| formula | symmetry | system | theory | remark | result | experiment |
|---|---|---|---|---|---|---|
| corundum V2O3 | R-3c | -0.75% biaxial strain in the (0001) plane | DFT (LDA) | - | maximum local spin moment 0.822 μ_B | unstrained V2O3 (R-3c): ordered moment 1.2 μB (for V) |
| YMn6Sn6 intermetallic | P6/mmm | +1.2% uniaxial strain along [0001] | DFT (PBE) | - | avg. transverse strain εT -0.174 % | - |
| indium gallium aluminum phosphide InGaAlP3 | P3m1 | - | PET-OMat-S (machine-learned potential) | - | polycrystalline shear modulus in the Voigt-Reuss-Hill approximation 40.30 GPa; Young's modulus E in the Hill approximation 101.6 GPa; elastic modulus C11 128.7 GPa; elastic modulus C12 43.05 GPa; elastic modulus C13 36.62 GPa; elastic modulus C33 148.1 GPa | - |
| titanium tungsten oxide TiWO5 | Pm | at 7.5 GPa | GLLB-SC | - | calculated lowest direct band-gap energy E_dir 2.938 eV | - |
| ZnSbBiSe | P4/nmm | at 3 GPa | optB88-vdW | - | DOS within ~0.2 eV of EF 0.314 states/eV per atom | - |
| rock-salt RbH | Fm-3m | - | DFT (r2SCAN) | - | atomic volume 27.0 A^3/atom | volume 27.35 Å³/atom (298 K, diffraction) |
| ordered GaSe0.5S0.5 | P-6m2 | - | SevenNet-0+D3(BJ) (machine-learned potential) | - | polycrystalline shear modulus in the Voigt-Reuss-Hill approximation 13.40 GPa; Young's modulus E in the Hill approximation 34.51 GPa; elastic modulus C11 73.93 GPa; elastic modulus C12 29.18 GPa; elastic modulus C13 5.71 GPa; elastic modulus C33 37.92 GPa | - |
| TaW | P2/m | - | DFT (PBEsol) | - | DOS within ~0.2 eV of EF 0.737 states/eV per atom | - |
| Hf3Zr2B4N | R3m | on the lattice of Hf3Zr2C4N | DFT (PBEsol) | - | average nearest-neighbour interatomic distance 2.288 Å; average B-site bond length (6 nearest neighbors) 2.322 Å | - |
| cesium telluride Cs2Te | Fdd2 | - | DFT (PBEsol) | - | calculated density 4.085 g/cm^3; average nearest-neighbour interatomic distance 3.695 Å; unit-cell parameter a 11.22 Å; cell parameter along the b axis 19.93 Å; c-axis lattice parameter 5.719 Å; minimum Cs–neighbor distance d_min 3.695 Å | Cs2Te (Pnma): density 4.3 g/cm³ (pycnometric) |
| TeSe | P4/mmm | -2.25% uniaxial strain along [110] | DFT (PBEsol) | without LO-TO splitting | top zone-centre optical mode 162 1/cm | - |
| Sn2AsBr | Amm2 | - | rev-vdW-DF2 | - | unit-cell parameter a 4.255 Å; cell parameter along the b axis 4.342 Å; c-axis lattice parameter 12.02 Å; calculated density 5.866 g/cm^3; average nearest-neighbour interatomic distance 2.846 Å; shortest bond length from As to its first coordination sphere 2.639 Å | - |